formula & symmetry & system & experimental value & theory & remark & result \\
\hline
aurostibite (AuSb₂) & - & neutral antimony monovacancy (V_{Sb}), 24-atom supercell & - & PBE & - & avg. 1NN radial relaxation around the defect (+ outward, − inward) -0.100 Å; maximum atomic displacement in the host lattice 0.451 Å \\
ordered W₀.₅Mo₀.₅Se₂ & Pmmn & two-dimensional (2D) nanosheet, thickness of 4 layers & W0.5Mo0.5Se2 (monolayer, P63/mmc): optical gap = 1.57 eV (monolayer, 300 K, photoluminescence) & PBE+D3(BJ) & - & theoretical band gap 0.92 eV \\
Pb₃GeSn₂ (0 1 0) & Imm2 & 7.0 Å thick & - & PBE+D3(BJ) & - & E_vac − EF 4.44 eV \\
demicheleite-(I) (BiSI) & - & (0 1 0) slab, 6.3 Å thick & BiSI (Pnma): ionisation energy = 6.1 eV (approximate; BiOI contamination observed on sample surface) & PBE0@PBE & - & ionization energy 6.55 eV \\
FeB₄ & - & slab model of the (010) surface, approximately 8 Å thick, with C on the outermost B sites & - & PBEsol & doubtful & average nearest-neighbor distance 1.688 Å; thickness between the outermost atoms 6.942 Å; first-neighbor distance from a substitutional site to the film's host atoms 1.499 Å \\
zinc-blende CdS (1 1 0) & - & 12.5 Å thick & CdS (P63mc): electron affinity = 4.8 eV (single crystal, photoemission) & PBE & - & EA 4.52 eV \\
NaLiS & F4̄3m & - & - & SevenNet-0 (machine-learned potential) & - & mean atomic volume 20.2 Å^3/atom \\
Al2S3 & R-3c & (10-10) surface, 3.5 Å film & - & PW91 & - & EA 3.39 eV \\
InGa₂Sb₃ & I4̄m2 & - & - & PET-OMat-S (machine-learned potential) & - & B0 40 GPa \\
ordered Mg₀.₅Cd₀.₅Te (1 1 0) & I4̄2d & 6.9 Å thick & - & HSE06@PBE & - & theoretical minimum vertical band gap 2.700 eV \\
beta-FeB (0 0 1) & - & 7.9 Å thick & - & PBEsol & - & average nearest-neighbor distance 1.910 Å; extent of the slab's atomic coordinates along the surface normal 6.941 Å; smallest interatomic separation 1.678 Å \\
MnCo₃ & Pm3̄m & - & Co0.75Mn0.25 (alloy, Fm-3m): saturation moment per atom = 0.5 μB (magnetisation) & SCAN & doubtful & net magnetic moment μ 1.97 Bohr magnetons per atom \\
GeSb₂Te₄ & R3m & two-dimensional (2D) nanosheet, thickness 1 layer & - & rev-vdW-DF2 & - & theoretical minimum vertical band gap 0.552 eV \\
ordered Sc₀.₆Al₀.₄N & Immm & - & - & LDA & doubtful: it includes the strain energy of another functional's geometry & ΔEf -1.96 eV/atom \\
Mg₅CdS₆ & P31m & - & - & PBEsol & - & ⟨ε∞⟩ 4.385; directionally averaged long-wavelength refractive index 2.094; optical birefringence (extraordinary minus ordinary) 0.024 \\
ordered Cd₀.₅Hg₀.₅Se₀.₅Te₀.₅ (112̄0) & R3m & 8.9 Å thick & - & revTPSS & - & EA 4.11 eV \\
ordered In₀.₂₅Al₀.₇₅P₀.₂₅As₀.₇₅ & Cm & antimony dopant on an arsenic site (Sb_{As}) (site 6 of 6), 1-in-18 replacement & - & PBE & - & a-axis length 7.108 Å; b-axis lattice constant 4.104 Å; unit-cell parameter c 26.95 Å; average nearest-neighbor distance at the 4-coordinate dopant site 2.644 Å; volume change per atom 1.066 % \\
GaBAs₂ (112̄0) & R3m & 5.5 Å thick & - & RPBE & - & theoretical band gap 0.00 eV \\
HfPtSe₂Te₂ & P3m1 & neutral hafnium monovacancy (V_{Hf}), 24 atoms per supercell, pure elements as reference & - & optB88-vdW & doubtful: it includes the strain energy of another functional's geometry & defect formation enthalpy ΔHf 4.68 eV \\
MgTe & Cmc2₁ & neutral tellurium monovacancy (V_{Te}), (101̄0) biaxial strain ε = +1.5%, 32-atom cell, Mg-rich limit & - & PBE & - & defect formation enthalpy ΔHf 1.93 eV \\
Ru₃Sb (1 1 1) & Pm3̄m & 9.0 Å thick & - & PBEsol & - & E_surf 1.42 J/m^2 \\
HfVO₄ (0 0 1) & P2₁ & 9.9 Å thick & - & vdW-DF-cx & - & EA 2.62 eV \\
ScIn3N4 & P-43m & - & - & LDA & - & theoretical maximum bandgap in the neighbourhood of the Fermi energy 1.163 eV; theoretical energy separation between the highest filled and lowest empty states 1.163 eV \\
SnSi₂Ge₃ & P3m1 & boron dopant on a silicon site (B_{Si}) (site 2 of 2), 1-in-8 replacement & - & LDA & - & electronic DOS in a window of about ±0.4 eV centered on the Fermi energy 0.096 states/eV per atom \\
In & - & slab model of the (001) surface, film thickness ~13 Å & - & r²SCAN & doubtful & electronic DOS in a window of about ±0.2 eV centered on the Fermi energy 0.609 states/eV per atom \\
SiC & P6̄m2 & two-dimensional (2D) nanosheet, thickness of 2 layers & - & rev-vdW-DF2 & - & cleavage energy Ecl 0.47 J/m^2 \\
InGa₂As₃ (1 0 0) & Imm2 & 10.2 Å thick & - & PBE+D3(BJ) & - & EA 4.05 eV \\
CsKMnH6 & F-43m & - & - & PBEsol & - & a-axis length 8.520 Å \\
Zr₂N₂O & P2₁/m & neutral oxygen monovacancy (V_{O}), 40 atoms per supercell, pure elements as reference & - & PBE & doubtful & defect formation enthalpy ΔHf 4.10 eV \\
TaVC (112̄0) & P3m1 & 4.5 Å thick & - & PBEsol & - & E_surf 3.61 J/m^2 \\
WMoSe2Te2 & Cm & sheet, 1 layer & - & LDA & doubtful: it includes the strain energy of another functional's geometry & ΔEf -0.37 eV/atom \\
K3P & P63/mmc & (0001) surface, 20.3 Å film & - & PBE+D3 & - & EA 1.87 eV \\